Computed values

Na2Ti2Sb2O (I4/mmm); BEEF-vdW (remark: in its own antiferromagnetic order); net spin moment 0.00 Bohr magnetons per atom
ScSI (#59); r2SCAN meta-GGA; length of lattice vector a 3.922 Å; unit-cell parameter b 5.081 Å; lattice parameter c 9.377 Å
Bi3(TeO6)(BO3) (#173), using the r²SCAN-relaxed structure; an optimally tuned hybrid with spin-orbit coupling; calculated band gap Eg 4.05 eV
gadolinium orthoferrite (GdFeO3); PBE0 (remark: without LO-TO splitting); highest optical phonon frequency at Γ 667 1/cm [experiment: highest zone-centre phonon 640.5 cm⁻¹ (powder, 80 K, Raman)]